Calculated properties

CdCu₂GeS₂Te₂ [Fmm2]
functional: hybrid DFT (HSE06)
volume: 24.3 Å³ per atom

intermetallic CuNiAgIn₂ [Cm]
functional: DFT (PBEsol)
volume: 17.1 Å³ per atom

intermetallic TaW₃Nb₂ [Cmm2]
functional: PET-MAD-S 1.6 (machine-learned potential)
volume: 17.0 Å³ per atom

GaIn₃N₂Sb₂ [Cm]
functional: hybrid DFT (HSE06)
volume: 22.1 Å³ per atom

SnPb2ZnSeTe3 [Pm]
functional: rev-vdW-DF2
volume: 33.1 Å³ per atom

titanium niobium ruthenium nitride (TiNb₂Ru₂N₅) [P3m1]
functional: PET-OMAD-S (machine-learned potential)
volume: 10.2 Å³ per atom

HgNi [Pm-3m], -2.25% biaxial strain in the (001) plane
functional: DFT (PBEsol)
volume: 14.7 Å³ per atom
measured: unstrained HgNi (P4/mmm): volume 13.98 Å³/atom (diffraction)

calcium tin copper arsenide (Ca₃Sn₂Cu₂As₄) [P3̄m1]
functional: hybrid DFT (HSE06)
volume: 23.9 Å³ per atom

LaSi2NbO8 [I-4m2]
functional: TM
volume: 11.9 Å³ per atom

MnCo2In3 [P4/mmm]
functional: DFT (PBEsol)
volume: 15.2 Å³ per atom

magnesium zinc oxide (Mg₃ZnO₄) [Pm3̄m], -1% biaxial strain in the (001) plane
functional: PET-MAD-S 1.6 (machine-learned potential)
volume: 9.3 Å³ per atom

intermetallic MnGa [P2₁3]
functional: hybrid DFT (HSE06)
remark: doubtful
volume: 16.8 Å³ per atom

magnesium zinc oxide (MgZn₄O₅) [I4̄m2]
functional: DFT (r2SCAN)
volume: 11.8 Å³ per atom

hafnium zirconium tin sulfide (HfZrSn₂S₈) [C2/m]
functional: DFT (r2SCAN)
volume: 23.8 Å³ per atom

dimanganese phosphide [I4/mcm]
functional: DFT (PBEsol)
volume: 10.5 Å³ per atom
measured: Mn2P (P-62m): volume 12.26 Å³/atom (diffraction)

intermetallic PtAg₂Zn₃ [P4/mmm]
functional: DFT (PBEsol)
volume: 14.8 Å³ per atom

Ba2GeO4 [Fddd]
functional: r2SCAN+rVV10
volume: 18.2 Å³ per atom

In3GaSe4 [R3m], +1.5% biaxial strain in the (0001) plane
functional: r2SCAN+D3(BJ)-ATM
volume: 29.0 Å³ per atom

TaMo4 [I4/mmm]
functional: HSE12s
volume: 15.8 Å³ per atom

AlGaB₂N₄ [Pm], -1.5% biaxial strain in the (010) plane
functional: DFT (PBEsol)
volume: 8.0 Å³ per atom

Ti6SiSn2 [P-62m]
functional: hybrid DFT (HSE06)
volume: 17.7 Å³ per atom

barium magnesium oxide (BaMg₃O₄) [Pm3̄m]
functional: DFT (r2SCAN)
volume: 13.6 Å³ per atom

monoclinic nickel diphosphide, -1.5% biaxial strain in the (010) plane
functional: DFT (PBEsol)
volume: 13.9 Å³ per atom
measured: unstrained NiP2 (C2/c): volume 14.50 Å³/atom (diffraction)

La2NiSn3 [Pmm2]
functional: DFT (PBEsol)
volume: 26.0 Å³ per atom

TiCsO₆I [P312], -1% biaxial strain in the (0001) plane
functional: DFT (r2SCAN)
volume: 17.3 Å³ per atom

HfSnPt2Se8 [P2/m], -1.2% uniaxial strain along [100]
functional: DFT (LDA)
volume: 21.9 Å³ per atom

Zr8Sn3Ge [P422]
functional: DFT (PBEsol)
volume: 21.5 Å³ per atom

Ga4AlBN6 [R3], at 4 GPa
functional: mBEEF
remark: doubtful: the pseudopotential, basis or grid may have caused an error
volume: 9.9 Å³ per atom

Hf₃ON [R3m]
functional: MACE-MPA-0 (machine-learned potential)
volume: 14.0 Å³ per atom

intermetallic BaPd₂Al [Pmmn]
functional: DFT (r2SCAN)
volume: 23.9 Å³ per atom

gold copper aluminum selenide (AuCuAl₂Se₄) [I4̄]
functional: SevenNet-0 (machine-learned potential)
volume: 23.7 Å³ per atom

Ni7Cu [Fm-3m]
functional: PET-OMat-S (machine-learned potential)
volume: 10.9 Å³ per atom